zinc-blende CdTe [F-43m], +1% biaxial strain in the (111) plane
functional: LC-ωPBE
calculated direct gap Eg,dir: 5.917 eV
observed: unstrained CdTe (zinc blende, F-43m): band gap = 1.5 eV

RbTe [Pbam]
functional: HSE06
calculated direct gap Eg,dir: 1.726 eV

BaZnTe2O7 [Ama2, No. 40], at 2.5 GPa
functional: HSE06
calculated direct gap Eg,dir: 3.790 eV

VF5 [P4/n]
functional: HSE06+D3
calculated direct gap Eg,dir: 5.353 eV

RbLiCd3O4 (rubidium lithium cadmium oxide) [Cm, No. 8], +1% uniaxial strain along [010], other dimensions held
functional: mTASK
calculated direct gap Eg,dir: 2.228 eV

InTe (indium telluride) [R-3m, No. 166], -0.8% biaxial strain in the (0001) plane
functional: PBE0
calculated direct gap Eg,dir: 1.621 eV
observed: unstrained InTe (tetragonal TlSe-type, I4/mcm): band gap = 0.4 eV (77 K, scanning tunnelling spectroscopy)

TeSe2 [C2/m, No. 12], -4.5% biaxial strain in the (100) plane
functional: r²SCAN+D3(BJ)
calculated direct gap Eg,dir: 0.975 eV

ordered Ga0.2Al0.8P [I-4m2, No. 119], on the lattice of GaAl4As5
functional: SCAN0
calculated direct gap Eg,dir: 3.310 eV

ordered AlP0.5As0.25Sb0.25 [R3m, No. 160]
functional: mTASK
calculated direct gap Eg,dir: 2.319 eV

Cs2BiOF5 [I4mm]
functional: evGW0@r²SCAN
calculated direct gap Eg,dir: 5.607 eV

Na3Li3TePo2 [Imm2, No. 44]
functional: PBEsol+SOC
calculated direct gap Eg,dir: 1.142 eV

CaYAgTe3 (calcium yttrium silver telluride) [Cmcm, No. 63]
functional: HSE06
calculated direct gap Eg,dir: 1.641 eV

ordered Mg0.5Cd0.25Zn0.25Se [Cm, No. 8], +1.6% biaxial strain in the (001) plane, other dimensions held
functional: PBEsol+D3(BJ)
calculated direct gap Eg,dir: 1.355 eV

BeZnGe2As4 [I-4, No. 82], +4.5% shear strain between [100] and [001]
functional: TASK
calculated direct gap Eg,dir: 1.367 eV

K2AgOBr [P4/mmm]
functional: GAM
calculated direct gap Eg,dir: 1.804 eV

TeS2 [C2, No. 5], +2.25% shear strain between [001] and [010]
functional: M05-2X
calculated direct gap Eg,dir: 4.859 eV

GaAl2P2As [P3m1, No. 156], at 1.5 GPa
functional: PBEsol
calculated direct gap Eg,dir: 1.598 eV

InAl2P2Sb [Imm2, No. 44], on the lattice of InAl2P2As
functional: HSE06
calculated direct gap Eg,dir: 0.690 eV

ordered InSe0.5S0.5 [Cm, No. 8], +2% uniaxial strain along [010], other dimensions held
functional: HSE06+D3(BJ)
calculated direct gap Eg,dir: 2.057 eV

AlNbO4 [P21/c]
functional: HSE06
calculated direct gap Eg,dir: 3.244 eV

ordered AlAs0.75Sb0.25 [Pmm2, No. 25], +0.5% biaxial strain in the (001) plane
functional: HSE06
calculated direct gap Eg,dir: 1.517 eV

As4Se3 [Pnma]
functional: GLLB-SC
calculated direct gap Eg,dir: 2.257 eV

Cs3SeO4F [P-43m]
functional: PBEsol
calculated direct gap Eg,dir: 3.984 eV

NaSc2BiO6 (sodium scandium bismuth oxide) [R3, No. 146], at 4 GPa
functional: revPBE0+SOC
calculated direct gap Eg,dir: 4.394 eV

PdSnS4 (palladium tin sulfide) [C2/m, No. 12]
functional: PBEsol0
calculated direct gap Eg,dir: 2.350 eV

ordered Hg0.25Zn0.75S0.25Se0.75 [Cm, No. 8]
functional: r²SCAN50+SOC
calculated direct gap Eg,dir: 4.027 eV

Pb3Ge2Se2Te3 [R3m, No. 160]
functional: HSE06
calculated direct gap Eg,dir: 1.101 eV

SrSnSO6 [P312, No. 149]
functional: HSE06
calculated direct gap Eg,dir: 4.925 eV
shear modulus (VRH average): 55.54 GPa
VRH Young's modulus: 143.9 GPa
stiffness matrix element C11: 273.9 GPa
stiffness matrix element C12: 134.0 GPa
stiffness matrix element C13: 52.42 GPa

AgAlS2 (silver aluminum sulfide) [Pna21, No. 33], at 4 GPa
functional: DD-RSH-CAM
calculated direct gap Eg,dir: 4.159 eV
observed: AgAlS2 (I-42d) at ambient pressure: band gap = 3.13 eV (single crystal, room-temperature gap)

Li2InGaO4 [I-4]
functional: DD-r²SCANH
calculated direct gap Eg,dir: 5.368 eV

LiZrNO [Pmmn, No. 59], on the lattice of LiTiNO
functional: DD-PBE0
remark: doubtful: a control may not isolate what it is meant to, or may not be quite as described
calculated direct gap Eg,dir: 1.777 eV

Fr2AgGaF6 (francium silver gallium fluoride) [Fm-3m, No. 225], +1.5% biaxial strain in the (111) plane, other dimensions held
functional: HSE03
calculated direct gap Eg,dir: 4.582 eV
energy relative to the unstrained structure: 2.231 meV per atom
mean in-plane stress σ∥ (positive = tensile): 1.265 GPa